Benchmark for C8H8N2O4S2 (P-1)

Volume. Calculations give 10.55 Å³/atom with r2SCAN+rVV10. In the lab it is 11.59 Å³/atom (143 K, diffraction).